Computed values

[LDA] epsilon-TiH2: bulk modulus = 158 GPa; vs measured: bulk modulus = 146 GPa (powder, synchrotron X-ray diffraction in a diamond anvil cell to 34 GPa)
[PBEsol] NaCl-type InTe, under 1.5 GPa pressure: bulk modulus = 56 GPa; vs measured: InTe (6-coordinate, Fm-3m) at ambient pressure: bulk modulus = 69.7 GPa
[PBEsol] cubic AlP: bulk modulus = 87 GPa; vs measured: bulk modulus = 95 GPa
[PBEsol] L12 PtAu3 in Pm-3m, no. 221: bulk modulus = 200 GPa
[MACE-MPA-0 (machine-learned potential)] HfSiS4 in I41/amd: bulk modulus = 80 GPa
[PBEsol] MgZnO2 in P-6m2, no. 187, [1-100] axis strained uniaxially by -1%: bulk modulus = 145 GPa
[PET-MAD-S 1.6+D3(BJ) (machine-learned potential)] ScInGaN3 in P3m1, no. 156: bulk modulus = 224 GPa
[PET-OMat-S (machine-learned potential)] HfTi3N2 in Amm2, no. 38: bulk modulus = 192 GPa
[PBEsol] dolomite-type CdMgC2O6 in R-3, no. 148: bulk modulus = 109 GPa
[r2SCAN] Mo2TaC2N in P-3m1, no. 164: bulk modulus = 335 GPa
[MACE-MPA-0 (machine-learned potential)] TiWMoNi in F-43m: bulk modulus = 215 GPa
[PET-OMAD-S (machine-learned potential)] Cu4IBr3 in P-43m, no. 215: bulk modulus = 52 GPa